Computed values

Crystal  Symmetry  Case  Theory  Remark  Result  lab value
Cu7Ag2  I4/mmm  -  MEAM (force field)  doubtful: it relaxed to a cell whose proportions differ from the given one's by over 8%  atomic volume 12.9 A^3/atom  -
Nb2MoCN2  P3m1  Hf substituting for Nb (next to 3 C and 3 N), 1 in 8  HSEsol+SOC  -  N(E) within ~0.4 eV of EF 0.198 states/eV per atom  -
YCrO4  I41/amd  (110) surface, 10.0 Å film  BLYP  doubtful: it includes the strain energy of another functional's geometry  surface energy per unit area 0.60 J/m^2  -
AuPS2  -  neutral phosphorus vacancy defect in a sheet, 32-site supercell  r²SCAN  -  cell spin magnetic moment 1 μB; largest on-site spin moment 0.215 μB  -
Li3Ba2NbN4  C2/c  -  HSE  -  density 4.853 g/cc; mean distance to the closest neighbouring atom 2.144 Å; a 11.21 Å; unit-cell parameter b 5.630 Å; c 11.01 Å; angle between the a and c axes of the conventional cell 118.9 degrees  a = 11.296, b = 5.673, c = 11.347 Å (single crystal, 296 K, single-crystal X-ray diffraction, on the paper's own axes)
ordered SiS0.5Se1.5  Cm  antimony incorporated on the silicon sublattice, doped with 25% antimony  B3PW91  -  calculated largest Eg near the Fermi energy 1.326 eV; calculated gap between the highest occupied and lowest unoccupied levels 1.147 eV; cell spin magnetic moment 1 μB; largest on-site spin moment 0.238 μB  -
Cr2AlC  R3m  Ti substituting for Cr (site 2 of 2), 1 in 14  r²SCAN  -  N(E) within ~0.4 eV of EF 0.764 states/eV per atom  -
Al2ScYN4  R3m  zirconium incorporated on the yttrium sublattice, 1/4 substitution  r2SCAN+rVV10  -  ΔE_sub -0.63 eV  -
Mn3Ca2O8  C2/m  -  r²SCAN  not the ground state  largest on-site spin moment 2.668 μB  ordered moment 2 μB (for Mn, 4 K, neutron powder diffraction)
InCdSbSe  -  (11-20) thin film, around 9 Å in thickness, indices relative to the ordered structure's axes, outermost Sb exchanged for Bi  LDA  -  E_vac − E_VBM 4.98 eV  -
Ga2AlIr3Sr3Ba3  Cm  -  HSE  -  calculated electronic band gap 0.00 eV  -
Y2SrS3  P-3m1  phosphorus incorporated on the sulfur sublattice (next to 6 Y), 1/12 substitution  vdW-DF3-opt2  doubtful: it includes the strain energy of another functional's geometry  ΔE_sub 0.67 eV  -